First-principles data

Within r²SCAN-L, Sb<sub>4</sub>O<sub>2</sub>S<sub>2</sub>TeSe in P-1, triclinic (P-1 configuration, 67% heteroatomic pairs) (remark: doubtful: it includes the strain energy of another functional's geometry) is found to have an energy of formation of -0.62 eV per atom.
Sb<sub>2</sub>Se<sub>2</sub>Te in R-3m, rhombohedral (uniaxial strain ε = +2% along [11-20]) was studied in DD-RSH-CAM+SOC, where its calculated smallest direct gap equals 0.486 eV.
Within HSEsol, Sc2Sb2Se3Te3 in Pm (at 1 GPa) is found to have a calculated smallest direct gap of 0.693 eV.
PtV<sub>2</sub>S<sub>2</sub>Se<sub>4</sub> in C2/m, monoclinic was studied in r²SCAN (remark: doubtful: it includes the strain energy of another functional's geometry), where its energy of formation equals -0.68 eV per atom.
Within r²SCAN, ordered Al<sub>0.25</sub>In<sub>0.125</sub>Ga<sub>0.625</sub>As<sub>0.875</sub>Sb<sub>0.125</sub> in Pm, monoclinic (uniaxial strain ε = +0.5% along [001]) is found to have an energy relative to the unstrained cell of 0.202 meV/atom and a uniaxial stress, positive in tension of 0.583 GPa.
Within PET-OMAD-S (machine-learned potential), ordered Sn<sub>0.5</sub>Ge<sub>0.5</sub>Se<sub>0.125</sub>S<sub>0.125</sub>Te<sub>0.75</sub> in Pm, monoclinic (-1% (001) biaxial strain) is found to have an energy relative to the unstrained cell of 0.913 meV/atom and a mean in-plane stress, positive in tension of -0.556 GPa.
Experiment gives unstrained Mn2AlB2 (Cmmm) an ordered moment of 0.71 μB (for Mn, 1.6 K, neutron powder diffraction). Within HSE06, Mn<sub>2</sub>AlB<sub>2</sub> MAB phase (+2.4% (001) biaxial strain, out-of-plane dimension fixed) (remark: doubtful: the cell isn't fully relaxed) is found to have a density of states within about 0.2 eV of the Fermi level of 0.118 states/eV per atom, a spin polarisation near the Fermi level of 66.99 %, a largest spin moment on one atom of 0.640 μB, an energy relative to the unstrained cell of 27.00 meV/atom and a mean in-plane stress, positive in tension of 16.11 GPa.
Experiment gives C30H18 (P21/c) a = 9.315, b = 14.983, c = 6.506 Å (single crystal, 100 K, single-crystal diffraction, on the paper's own axes). Within HSE06+D3, C30H18 in P21/c is found to have a lattice constant a of 9.289 Å, a lattice constant b of 15.23 Å, a lattice constant c of 6.480 Å, a density of 1.396 g/cm³, a mean distance to the nearest neighbour of 1.160 Å and a β of the conventional cell of 100.7 °.
Within r²SCAN, V<sub>2</sub>Cu in Fmmm, orthorhombic (+2.4% (001) biaxial strain, out-of-plane dimension fixed) is found to have a mean distance to the nearest neighbour of 2.550 Å, a shortest distance from V to its first shell of neighbours of 2.550 Å and a longest distance from V to its first shell of neighbours of 3.246 Å.
HfCrIr<sub>6</sub> in P4/mmm, tetragonal was studied in SevenNet-l3i5 (machine-learned potential), where its volume equals 14.8 Å³ per atom.
Within HSE06, RbLiMoO4 in P31c (+0.5% biaxial strain in the (0001) plane) is found to have a lattice constant a of 5.608 Å, a lattice constant c of 9.559 Å, a density of 3.220 g/cm³, a mean distance to the nearest neighbour of 1.951 Å, a shortest distance from Li to its first shell of neighbours of 1.931 Å and a longest distance from Li to its first shell of neighbours of 1.952 Å.
Within r²SCAN, K<sub>2</sub>TiBr<sub>4</sub>I<sub>2</sub> in C2/m, monoclinic (external pressure of 3 GPa) is found to have a hole mass (harmonic mean over directions) of 0.854 m_e and a median energy of the optical transitions of 4.009 eV.
ordered Mg<sub>0.125</sub>Zn<sub>0.875</sub>O in Cm, monoclinic was studied in r²SCAN, where its mean electron mass equals 0.22 electron masses.
wolframite-type ScTaO<sub>4</sub> in P2/c, monoclinic (uniaxial strain ε = +2.4% along [010]) was studied in evGW0@r²SCAN, where its calculated smallest direct gap equals 6.349 eV.
Within HSE06, Y2CoWO6 in R-3, no. 148 (spins alternating (10-11) planes) (remark: doubtful: it includes the strain energy of another functional's geometry) is found to have an energy relative to the ferromagnetic start of -112.6 meV per Co atom.
Within PET-OMat-S (machine-learned potential), Pb<sub>2</sub>CaNAs in P4/mmm, tetragonal is found to have a lowest optical phonon at the zone centre (negative if imaginary) of -225.1 cm⁻¹.
BaTaSbO<sub>6</sub> in P312, trigonal was studied in GGA-PBEsol, where its energy of formation equals -2.47 eV per atom.
ordered Pb<sub>2</sub>SnS<sub>1.5</sub>Se<sub>1.5</sub> in Cm, monoclinic was studied in evGW@r²SCAN (remark: doubtful), where its calculated band gap equals 0.15 eV.
KLaSSe in R3m, rhombohedral was studied in GGA-PBEsol, where its volume equals 29.7 Å³ per atom.
Ba<sub>3</sub>Sr<sub>2</sub>Nb<sub>4</sub>O<sub>15</sub> in P3m1, trigonal was studied in HSE06, where its volume equals 13.9 Å³ per atom.
Within DD-RSH-CAM, C<sub>5</sub>H<sub>5</sub>Cl<sub>3</sub>GaN in P2<sub>1</sub>/c, monoclinic is found to have a calculated band gap of 6.94 eV.
Within GGA-PBEsol, NaMg2AlSe4 in I-42m is found to have a bulk modulus of 39 GPa.
Within TPSS, ordered Cs<sub>0.5</sub>Rb<sub>0.5</sub>O in C2, monoclinic (C2 configuration, 62% heteroatomic pairs) (remark: doubtful: it includes the strain energy of another functional's geometry) is found to have an energy of formation of -1.00 eV per atom.
Within sX-LDA, Pb<sub>2</sub>SnS<sub>3</sub> in Pmmn, orthorhombic (+1% (001) biaxial strain) is found to have a calculated smallest direct gap of 0.913 eV.
Rh2CoPb in I4/mmm was studied in LDA, where its volume equals 14.5 Å³ per atom.
Within GLLB-SC, SnCl<sub>2</sub>F in I4/mmm, tetragonal (remark: doubtful) is found to have a hole mass (harmonic mean over directions) of 0.579 m_e.
Within GGA-PBEsol, Co<sub>3</sub>Sn<sub>4</sub> in C2/m, monoclinic (AFM stacking of FM (010) layers) is found to have a density of states within about 0.4 eV of the Fermi level of 0.994 states/eV per atom, a largest spin moment on one atom of 0.000 μB and an energy relative to the ferromagnetic start of 1.95 meV per Co atom.
Within HSE06, Na<sub>2</sub>GaBO<sub>4</sub> in I-4, tetragonal is found to have a mean electron mass of 0.44 electron masses.
Mg<sub>2</sub>ScAs<sub>2</sub> in P-3m1, trigonal (-1% (10-10) biaxial strain) was studied in r²SCAN+D3(BJ), where its volume equals 20.1 Å³ per atom.
ordered Al<sub>0.25</sub>In<sub>0.75</sub>S in C2/m, monoclinic (Cm configuration, 0% heteroatomic pairs) was studied in r²SCAN (remark: doubtful: it includes the strain energy of another functional's geometry), where its energy relative to the Pm order equals 9.250 meV/atom.
Within GGA-PBEsol, CrZrNbN3 in I4mm is found to have a bulk modulus of 251 GPa.
Nb15Mo in Cmmm was studied in GGA-PBEsol, where its density of states within about 0.4 eV of the Fermi level equals 1.303 states/eV per atom.